Benchmark for ThCr2Si2-type TlCo2S2 (I4/mmm)

Volume. Calculations give 18.83 Å³/atom with r2SCAN and 18.21 Å³/atom with PBE. In the lab it is 18.13 Å³/atom (diffraction).

Lattice constant c. Calculations give 13.09 Å with PBE. Measurements give 12.956 Å.

Net moment. Calculations give 0 μB/atom with r2SCAN, 0.353 μB/atom with PBE, 0.368 μB/atom with PBEsol and 0.327 μB/atom with vdW-DF-cx. Experiment gives 0.328 μB/atom (from the saturation magnetisation).

Lattice constant a. Calculations give 3.729 Å with PBE. Experiment gives 3.741 Å.